{"compound": "monoclinic TaVO5", "space_group": "Pm", "method": "DFT (PBE)", "V/N [Å3/atom]": 13, "measured": "TaVO5 (Pnma): volume = 16.19 Å³/atom (diffraction)"}